Simulation summary

Compound  Space group  System  expt.  Method  V/N [Å^3/atom]
γ-TiH  P42/mmc  -  -  DFT (PBE)  10
sodium tin arsenide (NaSn2As2)  R-3m  -1.2% uniaxial strain parallel to [1-100]  unstrained NaSn2As2 (R-3m): volume = 25.55 Å³/atom (diffraction)  PET-OMAD-S (machine-learned potential)  25